Computed values

HSE06 run on K2BiNbO6 (No. 148) finished: theoretical band gap = 3.2 eV
HSE06 run on YIF2 (No. 164) finished: theoretical band gap = 3.6 eV
r²SCAN run on HfAl4C4 (No. 156) finished: theoretical band gap = 0.0 eV
HSE06 run on ScHf2TaCo4Sb4 (P-42m) finished: theoretical band gap = 1.5 eV
HSE06 run on Ba2CrS4 (No. 139) finished: theoretical band gap = 0.0 eV
HSE06 run on BaGe(BO3)2 (No. 148) finished: theoretical band gap = 6.2 eV
HSE06 run on Cu2HgSnTeS3 (Cm) finished: theoretical band gap = 0.6 eV
HSE06 run on Li2Mo3S4 (No. 2) finished: theoretical band gap = 2.1 eV
r2SCAN+rVV10 run on ScOF (P42/m) finished: theoretical band gap = 5.2 eV
r2SCAN+rVV10 run on Cs4TaIn5P8 (I222) finished: theoretical band gap = 1.5 eV
r²SCAN run on OsSi2P4 (Pc) finished: theoretical band gap = 1.0 eV
B3LYP run on Ca16PdSn15O48 (R3) finished: theoretical band gap = 4.3 eV
r²SCAN run on Ba2ScWO5N (No. 107) finished: theoretical band gap = 2.4 eV
HSE06 run on Sr2TaO3N (No. 71) finished: theoretical band gap = 1.8 eV
HSE06 run on Be3CrO6 (No. 113) finished: theoretical band gap = 4.1 eV
G0W0 with spin-orbit coupling run on ordered In0.25Al0.75P (No. 215) finished: theoretical band gap = 2.6 eV
HSE06 run on CdInAlO4 (P4122) finished: theoretical band gap = 3.2 eV
r²SCAN run on V3B4S (No. 187) finished: theoretical band gap = 0.0 eV
an optimally tuned hybrid run on α-LiAlO2 (R-3m) finished: theoretical band gap = 10.3 eV
r2SCAN+rVV10 run on SrHgSn2P2 (No. 164) finished: theoretical band gap = 0.0 eV
HSE06 run on LaVO4 (lanthanum vanadate) (No. 88) finished: theoretical band gap = 4.7 eV [experimental value: LaVO4 (monoclinic monazite, P21/c): band gap 3.4 eV (powder, 300 K, diffuse reflectance)]
r2SCAN+U run on CaFe15InSi15O48 (No. 1) finished: theoretical band gap = 1.0 eV
r2SCAN+U run on Y2NiCrO6 (No. 14) finished: theoretical band gap = 0.8 eV
HSE06 run on Sr14Sn3As12 (No. 146) finished: theoretical band gap = 1.5 eV
r2SCAN+rVV10 run on Zn2Be8Se7S3 (No. 1) finished: theoretical band gap = 3.7 eV
r2SCAN+rVV10 run on Hf2(CN2)N2 (No. 164) finished: theoretical band gap = 2.8 eV
HSE06 run on Li3Hf9Ni3Pd5PtAl3Sn6 (No. 8) finished: theoretical band gap = 0.8 eV
HSE06 run on Cu3PTe4 (No. 121) finished: theoretical band gap = 0.0 eV
r²SCAN run on LiMgNi3Al2 (No. 107) finished: theoretical band gap = 0.0 eV
HSE06 run on CuAlSi2As4 (No. 31) finished: theoretical band gap = 0.7 eV
B3LYP run on TlCu12Al11Te12S12 (No. 1) finished: theoretical band gap = 1.3 eV
HSE06 run on Gd15TiO24 (No. 148) finished: theoretical band gap = 2.4 eV